Simulation summary

We ran rev-vdW-DF2 on ZrSn2S6 in P-3m1, trigonal (remark: without LO-TO splitting) and found that its ω_max(Γ) is 347 cm⁻¹. When Ga4B3Sb7 in R3 is calculated with MACE-MPA-0 (machine-learned potential) (remark: without LO-TO splitting), the ω_max(Γ) is 411 cm⁻¹. We ran PET-MAD-S 1.6 (machine-learned potential) on Na4AuI2Cl in P-1, triclinic (remark: without LO-TO splitting) and found that its ω_max(Γ) is 214 cm⁻¹. When Be4FeSi in F-43m, cubic is calculated with AM05 (remark: without LO-TO splitting), the ω_max(Γ) is 974 cm⁻¹. We ran DFT-r2SCAN on URhGa5 in P4/mmm, tetragonal (ε = +2.4% along [100], all other strain components zero) (remark: without LO-TO splitting) and found that its ω_max(Γ) is 250 cm⁻¹. When Nb6MoRu in I4/mmm, tetragonal is calculated with PET-OMAD-S (machine-learned potential) (remark: without LO-TO splitting), the ω_max(Γ) is 229 cm⁻¹. We ran SevenNet-l3i5 (machine-learned potential) on Ti5VFe6 in Immm, orthorhombic (remark: without LO-TO splitting) and found that its ω_max(Γ) is 286 cm⁻¹. When unstrained TiO2 (anatase, I41/amd) is measured, the highest zone-centre phonon is 639 cm⁻¹ (powder, Raman). When anatase (titanium dioxide) ((001) in-plane biaxial strain of -2%) is calculated with DFT-PBEsol (remark: without LO-TO splitting), the ω_max(Γ) is 669 cm⁻¹. We ran rVV10 on TaSn2S6 in R-3 (remark: without LO-TO splitting) and found that its ω_max(Γ) is 338 cm⁻¹. We ran EAM (force field) on AgCu3Au3 in I4mm, tetragonal (remark: without LO-TO splitting) and found that its ω_max(Γ) is 209 cm⁻¹. When Pb2LaBiO6 in C2/m, monoclinic is calculated with SevenNet-0 (machine-learned potential) (remark: without LO-TO splitting), the ω_max(Γ) is 590 cm⁻¹. We ran GFN1-xTB (tight binding) on Be4HgTe5 in I-4m2 (remark: without LO-TO splitting) and found that its ω_max(Γ) is 635 cm⁻¹. When BaZnIn6 in P4/mmm, tetragonal is calculated with DFT-PBEsol (remark: without LO-TO splitting), the ω_max(Γ) is 175 cm⁻¹. We ran PET-OMat-S (machine-learned potential) on CrAsSiO in Pmma, orthorhombic (remark: without LO-TO splitting) and found that its ω_max(Γ) is 461 cm⁻¹. We ran PET-OMat-S+D3(BJ) (machine-learned potential) on In2SeS in R3m (remark: without LO-TO splitting) and found that its ω_max(Γ) is 260 cm⁻¹. When CuGeBiSe in R3m, rhombohedral is calculated with MACE-MPA-0 (machine-learned potential) (remark: without LO-TO splitting), the ω_max(Γ) is 224 cm⁻¹. When K4Na2PBi in P-6m2 is calculated with PET-MAD-S 1.6 (machine-learned potential) (remark: without LO-TO splitting), the ω_max(Γ) is 176 cm⁻¹. We ran MACE-MPA-0 (machine-learned potential) on LaScGeN2O2 in P3m1, trigonal (remark: without LO-TO splitting) and found that its ω_max(Γ) is 948 cm⁻¹. In the lab, Si (diamond cubic, Fd-3m) shows a highest zone-centre phonon of 520 cm⁻¹ (single crystal, micro-Raman). We ran GFN1-xTB (tight binding) on Si in Ia-3 (remark: without LO-TO splitting) and found that its ω_max(Γ) is 386 cm⁻¹. When V2FeGa in Ama2, orthorhombic is calculated with MACE-MPA-0 (machine-learned potential) (remark: without LO-TO splitting), the ω_max(Γ) is 229 cm⁻¹. We ran MACE-MPA-0 (machine-learned potential) on LaY2Lu3O9 in Cm, monoclinic (remark: without LO-TO splitting) and found that its ω_max(Γ) is 590 cm⁻¹. When Ti5Ru3 in Im-3m, cubic is calculated with DFT-HSE06 (remark: without LO-TO splitting), the ω_max(Γ) is 333 cm⁻¹. When Fe2RhCo2NiGa2 in P-4m2, tetragonal is calculated with DFT-PBEsol (remark: without LO-TO splitting), the ω_max(Γ) is 283 cm⁻¹. We ran SevenNet-0 (machine-learned potential) on Y4IrSe3 in Cmmm (remark: without LO-TO splitting) and found that its ω_max(Γ) is 186 cm⁻¹. We ran PET-MAD-S 1.6 (machine-learned potential) on CsCdZn3As3 in Pmm2, orthorhombic (remark: without LO-TO splitting) and found that its ω_max(Γ) is 216 cm⁻¹. When TiCo2PtSi4 in Pm, monoclinic is calculated with SevenNet-0 (machine-learned potential) (remark: without LO-TO splitting), the ω_max(Γ) is 406 cm⁻¹. We ran DFT-PBEsol on Hf2ZrCrN4 in Pmmm, orthorhombic (remark: without LO-TO splitting) and found that its ω_max(Γ) is 610 cm⁻¹. We ran SevenNet-0 (machine-learned potential) on Co2Ru2NiAg in Amm2, orthorhombic (remark: without LO-TO splitting) and found that its ω_max(Γ) is 257 cm⁻¹. We ran SevenNet-l3i5 (machine-learned potential) on Al9Y3N2 in P-3m1, trigonal (remark: without LO-TO splitting) and found that its ω_max(Γ) is 557 cm⁻¹. We ran PET-MAD-S 1.6+D3(BJ) (machine-learned potential) on C26H10F4S4 in P21/c (at 2 GPa) (remark: without LO-TO splitting) and found that its ω_max(Γ) is 3255 cm⁻¹. When NbCu2Al in P4/mmm, tetragonal is calculated with AM05 (remark: without LO-TO splitting), the ω_max(Γ) is 298 cm⁻¹. We ran PET-OMAD-S (machine-learned potential) on La4PdO8 in Cmmm (remark: without LO-TO splitting) and found that its ω_max(Γ) is 644 cm⁻¹.